hybrid DFT (HSE06) predicts that monoclinic Sb6O13 [C2] has a computed E_gap of 2.74 eV. hybrid DFT (HSE06) predicts that BiSiTe3 [P-31m] has a computed E_gap of 1.18 eV. Measurements on BiSiTe3 (R-3) find a band gap of 0.25 eV (infrared absorption edge). DFT (r2SCAN) gives TmPt4Ag [F-43m] a formation energy from the elements of -0.78 eV/atom. DFT-PBE gives orthorhombic ZrSi2 [Fddd] a formation energy from the elements of -0.57 eV/atom. When ZrSi2 (Cmcm) is measured, the formation enthalpy is -162 kJ/mol. r²SCAN+rVV10 predicts that monoclinic Cs2ThO3 [C2/m] has a density ρ of 6.86 g/cm3, a decomposition energy (negative if stable) of -6 meV/atom and a crystal binding energy relative to isolated atoms of 5.48 eV/atom. In experiments on Cs2ThO3 (cubic), the density is 6.349 g/cm³ (theoretical (X-ray) density). DFT-PBE gives trigonal Ba2MgCd3Sb4 [P3m1] a net magnetization of 0.00 μB/atom. r²SCAN+D4 gives rhombohedral Pt2Te3 [R-3m] a net magnetization of 0.00 μB/atom. hybrid DFT (HSE06) gives orthorhombic ZnMn3F8 [C222] a decrease in HSE06 Eg on switching to the FM configuration of 0.62 eV and a HSE06 band gap in the ferromagnetic state of 3.87 eV. DFT (r2SCAN) gives rock salt ReC (NM calculation) a density ρ of 16.20 g/cm3, a crystal binding energy relative to isolated atoms of 6.64 eV/atom and a density of states at the Fermi level of 0.98 per eV per atom. DD-r²SCANH with spin-orbit coupling predicts that NbSiCl8 [C2/m] has a computed E_gap of 3.53 eV. DFT (r2SCAN) gives rhombohedral Hf2HgS [R-3m] a density ρ of 12.60 g/cm3, a decomposition energy (negative if stable) of 64 meV/atom, a crystal binding energy relative to isolated atoms of 4.88 eV/atom and a density of states at the Fermi level of 0.50 per eV per atom. r²SCAN+rVV10 predicts that LiGa2Br6Cl [P21] has a formation energy from the elements of -1.12 eV/atom. DFT (r2SCAN) gives orthorhombic Sr2BiO2(AsO4) [Cmc2_1] a formation energy from the elements of -2.28 eV/atom. r²SCAN+rVV10 predicts that monoclinic Y2Th2GeTe5 [P2/m] has a net magnetization of 0.00 μB/atom. hybrid DFT (HSE06) predicts that orthorhombic Cs3AuGe4 [Pmmn] has a computed minimum direct band gap of 1.43 eV. DFT-PBE gives tetragonal MnMo2O7 [P4_2/m] a maximum magnetic moment on an individual atom of 3.73 μB, a saturation magnetization of 0.00 T and a FM stabilisation energy against the most favourable competing order of -28 meV per magnetic atom.